Simulation summary

Compound; Symmetry; Case; Functional; Remark; Result; experimental value
Co3Pt2Ni3; P-4m2; (001) in-plane biaxial strain of +1.6%, no out-of-plane cell relaxation; LDA; -; magnetic moment per atom 0.94 μB/atom; -
ordered Mg0.5Zn0.5Se; P6_3mc; -; MACE-MPA-0+D3(BJ) (machine-learned potential); -; formation energy per atom -0.96 eV/atom; -
Ca2CoSi2O7; P-421m; -; PBE+U; -; magnetic moment per atom 0.00 μB/atom; -
BiSbS3; Immm; at 6 GPa; r2SCAN+D3(BJ); -; V/N 22.1 Å3/atom; -
corundum-type In2O3; -; -; r2SCAN; -; calculated electronic band gap 1.58 eV; band gap = 3.0 eV (corundum type, approximate)
YTaO4; P-4m2; -; SCAN; doubtful: it includes the strain energy of another functional's geometry; formation energy per atom -3.37 eV/atom; YTaO4 (M' monoclinic, P2/c): formation enthalpy = -2067 kJ/mol (powder, 298 K, oxide melt solution calorimetry with literature oxide enthalpies)
Fe3Pd; P-6m2; -; r2SCAN; doubtful: it includes the strain energy of another functional's geometry; formation energy per atom 0.19 eV/atom; -
Mo5RuAl2; P-4m2; under biaxial strain of +0.8% in the (110) plane; PBE; doubtful; N(E) within ~0.2 eV of EF 0.598 states/eV per atom; -